Calculated properties

* AgCuN [P-6m2]: GGA-PBEsol atomic volume 13.2 Å3/atom
* GaAl2Sb3 [P3m1]: PET-MAD-S 1.6 (machine-learned potential) atomic volume 29.3 Å3/atom
* SiWO5 [I4mm]: PET-OMAD-S (machine-learned potential) atomic volume 14.8 Å3/atom
* Mo4AlCP2 [P-3m1]: GGA-PBE atomic volume 14.1 Å3/atom
* GeTiO4 [Cmmm]: GGA-PBE atomic volume 10.3 Å3/atom
* Al2NP [P-3m1]: rVV10 atomic volume 17.6 Å3/atom
* FeNiO2 [Fd-3m]: GGA-PBE (remark: not the ground state) atomic volume 9.8 Å3/atom
* Ba2Nd2Fe4O11 [Cmmm]: PBE+U atomic volume 13.1 Å3/atom [expt.: Ba2Nd2Fe4O11 (Pmna): volume = 12.74 Å³/atom (diffraction)]